Computed values

Calculations on Ca$_5$Al$_5$Sn (space group P$\bar{6}$m2, #187) with r²SCAN, from the Fermi surface yield a mean plasma frequency of 2.59 eV. With r²SCAN+rVV10, we obtain for a neutral selenium vacancy in Bi$_8$Se$_7$ (space group P$\bar{3}$m1, #164) a M$_{tot}$(with vacancy) − M$_{tot}$(pristine) of 0.00 μ_B. With DFT-PBEsol, we obtain for TbZrSb (space group I4/mmm) a bulk modulus B$_0$ of 89 GPa. Calculations on ordered Mg$_{0.25}$Cd$_{0.75}$Se (space group P$\bar{4}$3m, #215) with DFT-r2SCAN yield a ΔE$_f$ of -0.94 eV atom⁻¹. When ZnSc2S4 (Fd-3m) is measured, the band gap is 2.1 eV (powder, 300 K, optical). Calculations on ZnSc$_2$S$_4$ thiospinel with DFT-r2SCAN yield a theoretical E$_g$ of 0.93 eV. Calculations on NbPSe (space group Immm) with DFT-PBEsol yield a modulus of rigidity of 82 GPa and a Young's modulus of 207 GPa. With the study of doping limits (r²SCAN+rVV10, against HSE06's band edges), we obtain for InAl$_2$N$_3$ (space group Cmc2$_1$, #36) an n-type pinning energy below the CBM of -0.62 eV and a p-type dopability limit above the valence band edge of 0.30 eV. With band alignment in G0W0 (on r²SCAN's bands), we obtain for the (120) facet of Cd$_5$OS$_4$ (space group I$\bar{4}$, #82) a G₀W₀ ionisation potential (IP) of 7.07 eV and a G0W0 electron affinity of 5.20 eV. Calculations on zinc-blende ZnS (space group F-43m) with derived from HSE06, and from the study of doping limits (r²SCAN, against HSE06's band edges) yield an energy difference between the n-type and p-type doping limits of 3.61 eV. Calculations on W$_5$Re (space group Cmmm, #65) with DFT-r2SCAN yield a bulk modulus B$_0$ of 331 GPa. With DFT-r2SCAN, we obtain for Mg$_3$Al$_4$Ir(HPO$_4$)$_4$(PO$_4$)$_4$·8H$_2$O (space group P1, #1) a bulk modulus B$_0$ of 39 GPa. With r²SCAN0, we obtain for SrMnZr$_7$O$_{16}$ (space group P1, #1) a theoretical E$_g$^dir of 6.21 eV, a volumetric mass density of 5.58 g cm⁻³ and a formation energy ΔE$_{cp}$ relative to the most competing phases of 40 meV atom⁻¹.